First-principles data

MgCdHg2Se4 in P4mm, on the lattice of MgCdHg2S4
functional: HSE06
calculated VBM–CBM gap: 0.00 eV

Li3AgY4Se8 in P-3m1, trigonal
functional: PET-OMAD-S (machine-learned potential)
B0: 45 GPa

Ga3BN3As in Cm, monoclinic, at 9 GPa
functional: r²SCAN
electronic DOS in a window of about ±0.2 eV centered on the Fermi energy: 0.099 states/eV per atom

Ta2CrFe in P4/mmm, tetragonal
functional: r²SCAN
remark: doubtful: the run may have ended in a false, metastable or unconverged electronic or spin state
magnetization M: 0.24 Bohr magnetons per atom

W2Mo2CrN5 in P3m1, trigonal
functional: PBEsol+DMFT
maximum long-time d-shell magnetic moment in the paramagnetic phase: 1.964 Bohr magnetons
largest instantaneous d-shell magnetic moment: 2.687 Bohr magnetons
m*/m_band: 1.965

MgCdSc3Ag in I4/mmm
functional: r²SCAN
calculated VBM–CBM gap: 0.00 eV

Ru4Rh2NiAl7 in C2/m, monoclinic, at 3 GPa
functional: r²SCAN
calculated VBM–CBM gap: 0.00 eV

W2VSnS8 in Imm2, -1.5% biaxial strain in the (010) plane
functional: BEEF-vdW
electronic DOS in a window of about ±0.4 eV centered on the Fermi energy: 0.243 states/eV per atom
spin polarization near the Fermi level: 31.86 %
largest local magnetic moment (spin contribution): 1.157 Bohr magnetons

A15 Mo3Pt
functional: optPBE-vdW
heat of formation: -0.11 eV/atom

Li2HgGeS3Se in P1, P1 order with 50% unlike pairs
functional: PBEsol
V/N: 22.0 Å³ per atom

Ti2V4MoWGe4 in Cm, monoclinic
functional: AM05
electronic DOS in a window of about ±0.4 eV centered on the Fermi energy: 0.711 states/eV per atom

shandite-type Ni3In2Se2, -1% uniaxial strain along [1-100]
functional: PBEsol
a-axis lattice constant: 5.315 Å
cell length c: 14.11 Å
density ρ: 8.073 g/cc
mean nearest-neighbour distance: 2.402 Å
shortest bond length from Ni to its first coordination sphere: 2.271 Å
first-shell Ni bond distance (max.): 2.271 Å
observed: unstrained Ni3In2Se2 (R-3m): a = 5.414, c = 14.202 Å (293 K, X-ray diffraction)

UAs in P63/mmc, hexagonal
functional: r²SCAN
V/N: 31.9 Å³ per atom
observed: UAs (Fm-3m): volume = 23.96 Å³/atom (diffraction)

CuC2N3 in Cmcm, orthorhombic, +3.6% shear strain between [001] and [100]
functional: r²SCAN
photon energy at which the absorption coefficient reaches 10 μm⁻¹: 2.784 eV
589 nm reflectivity: 17.55 %
real part of the complex refractive index at 589 nm: 2.442
extinction coefficient k at 589 nm: 0.000
real part of the complex refractive index at 193 nm: 1.603
extinction coefficient k at 193 nm: 1.150

Bi2YInO6 in Pc, monoclinic, +2.4% biaxial strain in the (001) plane, other dimensions held
functional: HSE06
calculated smallest valence-to-conduction band gap at the same k-point: 4.281 eV

CaOsFeP2 in I-4m2, tetragonal
functional: PBEsol+DMFT
maximum long-time d-shell magnetic moment in the paramagnetic phase: 0.200 Bohr magnetons
largest instantaneous d-shell magnetic moment: 1.664 Bohr magnetons
m*/m_band: 1.208

Ag2Li2TiS4 in I-42m, tetragonal, +1% uniaxial strain along [001]
functional: PBE0
calculated smallest valence-to-conduction band gap at the same k-point: 3.938 eV
median of the optical transition energies: 6.690 eV

rhombohedral LaCuO3, +1% biaxial strain in the (0001) plane, other dimensions held
functional: r²SCAN
mean nearest-neighbour distance: 2.067 Å
shortest bond length from La to its first coordination sphere: 2.475 Å
first-shell La bond distance (max.): 2.734 Å

CS2 in Cmce
functional: r2SCAN+D4
calculated smallest valence-to-conduction band gap at the same k-point: 3.290 eV

Pt3Ni4 in R3, rhombohedral
functional: r²SCAN
B0: 207 GPa

chalcopyrite AgAlS2
functional: HSE06
a-axis lattice constant: 5.737 Å
cell length c: 10.38 Å
density ρ: 3.870 g/cc
mean nearest-neighbour distance: 2.338 Å
shortest bond length from Ag to its first coordination sphere: 2.576 Å
first-shell Ag bond distance (max.): 2.576 Å
observed: a = 5.72, c = 10.13 Å (chalcopyrite), density = 3.94 g/cm³ (chalcopyrite)

MgCdZn2O4 in Cmmm, orthorhombic
functional: EV93
calculated smallest valence-to-conduction band gap at the same k-point: 1.166 eV

Hf5Zn4Al in P4/mmm, tetragonal
functional: HSE12s+SOC
remark: doubtful
electronic DOS in a window of about ±0.2 eV centered on the Fermi energy: 0.327 states/eV per atom

Pt4TiSSe9 in P3m1, trigonal
functional: HSE06
remark: doubtful: it includes the strain energy of another functional's geometry
heat of formation: -0.61 eV/atom